Formula  Space group  Case  Method  Result  lab value
Cs2AgGaCl6  Fm-3m  -  BEEF-vdW  calculated lowest direct bandgap 1.260 eV  -
monoclinic scandium orthoniobate  C2/m  -  GW (G₀W₀@PBEsol)  calculated lowest direct bandgap 5.578 eV  ScNbO4 (monoclinic wolframite-type, P2/c): band gap 4.8 eV (powder, UV-vis diffuse reflectance)
orthorhombic LuWN$_3$  Ama2  -  DD-RSH-CAM  calculated lowest direct bandgap 3.241 eV  -
Mg2HgZn3S6  P3m1  -  evGW0@r2SCAN  calculated lowest direct bandgap 2.264 eV  -
orthorhombic BaCu$_2$HfS$_4$  I222  +2.4% [100] uniaxial strain, lateral dimensions fixed  evGW0@r2SCAN  calculated lowest direct bandgap 2.768 eV  -
monoclinic BaSrBiTaO$_6$  Cm  -  GGA-PBEsol  calculated lowest direct bandgap 2.556 eV  -
YAlO3  Pmc21  -  r2SCAN+rVV10  calculated lowest direct bandgap 5.071 eV  -
tetragonal SrAg$_2$Te$_2$  I4/mmm  -  r²SCAN  calculated lowest direct bandgap 0.971 eV  -
orthorhombic barium yttrium oxide  Cmcm  -  GW (G₀W₀@r2SCAN)  calculated lowest direct bandgap 4.602 eV  -
tetragonal SiGe$_7$  P$\bar{4}$m2  -  HSE  calculated lowest direct bandgap 1.103 eV  -
CdZn3S4  R3m  at 3 GPa  DD-r2SCANH  calculated lowest direct bandgap 3.352 eV  Cd0.25Zn0.75S (alloy, P63mc): band gap 3.2 eV (film, optical absorption)
tetragonal PbSn$_4$SeTe$_4$  I4mm  -  HSE  calculated lowest direct bandgap 0.397 eV; hole conductivity effective mass (directional harmonic mean) 0.091 m_e  -
monoclinic ScInAu$_2$O$_6$  P2/m  -  GW (G₀W₀@HSE06)  calculated lowest direct bandgap 2.927 eV  -
rhombohedral Na$_2$TaBiO$_6$  R3  (0001) in-plane biaxial strain of +0.8%  DD-r2SCANH  calculated lowest direct bandgap 3.517 eV  -
tetragonal LiNaCl$_2$  I$\bar{4}$2d  -  HSE  calculated lowest direct bandgap 6.577 eV  -
SrAg2S2  I41/amd  -1% uniaxial strain along [110]  M08-SO  calculated lowest direct bandgap 4.800 eV  -
wurtz-stannite CZSiS  -  +2.25% [001] uniaxial strain, lateral dimensions fixed  RS-DDH  calculated lowest direct bandgap 2.568 eV  unstrained Cu2ZnSiS4 (wurtz-stannite, Pmn21): smallest direct gap 3.48 eV (single crystal, E parallel to c, extrapolated to 0 K, piezoreflectance)
In6As5Sb  P-4m2  -  B3PW91  calculated lowest direct bandgap 0.333 eV  -
rhombohedral Sn$_5$SSe$_3$Te  R3m  lattice parameters set to Pb$_5$SSe$_3$Te values  HSE12  calculated lowest direct bandgap 0.362 eV  -
Ag2CdZrS4  I-42m  -1% biaxial strain in the (100) plane  HSE  calculated lowest direct bandgap 2.532 eV; strain energy per atom 0.609 meV atom⁻¹; mean in-plane normal stress in the tension-positive convention -0.387 GPa  -
tetragonal HgCaC$_4$N$_4$S$_4$  I$\bar{4}$  -  DD-r2SCANH  calculated lowest direct bandgap 4.731 eV  -
tetragonal AlBN$_2$  P$\bar{4}$m2  under 2.5 GPa  MGGAC  calculated lowest direct bandgap 4.086 eV  -
orthorhombic Zn$_6$SeTe$_5$  Pmm2  -  HSE  calculated lowest direct bandgap 1.957 eV; hole conductivity effective mass (directional harmonic mean) 0.272 m_e  -
triclinic SnHfSiGeO$_7$  P1  -3.6% [001] uniaxial strain, lateral dimensions fixed  HSE  calculated lowest direct bandgap 4.188 eV  -